Computed values

sulvanite-type Cu<sub>3</sub>NbSe<sub>4</sub> (100) surface by DFT-r2SCAN => ionization potential 4.72 eV
K2TeBr2Cl4 [P21/c], (101) surface by r2SCAN+rVV10 => ionization potential 6.53 eV
Br<sub>2</sub>O<sub>8</sub>Pr<sub>2</sub>Ti<sub>3</sub> (110) surface [Pbcn, orthorhombic] by DFT-r2SCAN (remark: 4f levels left out) => ionization potential 6.78 eV
1:2 ordered perovskite Ba<sub>3</sub>Nb<sub>2</sub>NiO<sub>9</sub> (01-12) surface by DFT-r2SCAN => ionization potential 5.15 eV
B<sub>2</sub>CaGeO<sub>6</sub> (10-14) surface [R-3, rhombohedral] by DFT-r2SCAN => ionization potential 6.93 eV
zincite (OZn), (10-10) surface by r2SCAN+U => ionization potential 5.87 eV [expt.: ionisation energy 7.82 eV ((10-10) face)]
BiGaSe<sub>3</sub> (010) surface [Ama2, orthorhombic] by r2SCAN+D4 => ionization potential 6.02 eV
GaGeO<sub>3</sub> (11-1) surface [C2/c, monoclinic] by DFT-r2SCAN => ionization potential 5.67 eV
YInSe3 [Pnma], (001) surface by r2SCAN+rVV10 => ionization potential 5.61 eV
ordered Mg<sub>0.5</sub>Hg<sub>0.25</sub>Cd<sub>0.25</sub>Se (102) surface [I-42m, tetragonal] by DFT-r2SCAN => ionization potential 6.15 eV
Na2TeO3 [P21/c], (100) surface by DFT-r2SCAN => ionization potential 4.96 eV
AlTaO4 [I41md], (100) surface by DFT-r2SCAN => ionization potential 7.99 eV
GdHI<sub>2</sub> (0001) surface [P6<sub>3</sub>/mmc, hexagonal] by r2SCAN+rVV10 => ionization potential 6.28 eV
ordered Hg<sub>0.75</sub>Zn<sub>0.25</sub>Te (001) surface [I-42m, tetragonal] by DFT-r2SCAN => ionization potential 5.27 eV
ordered In<sub>0.5</sub>Al<sub>0.5</sub>P (112) surface [P-4m2, tetragonal] by DFT-r2SCAN => ionization potential 5.71 eV
CeGeO4 [I41/a], (001) surface by DFT-r2SCAN => ionization potential 7.36 eV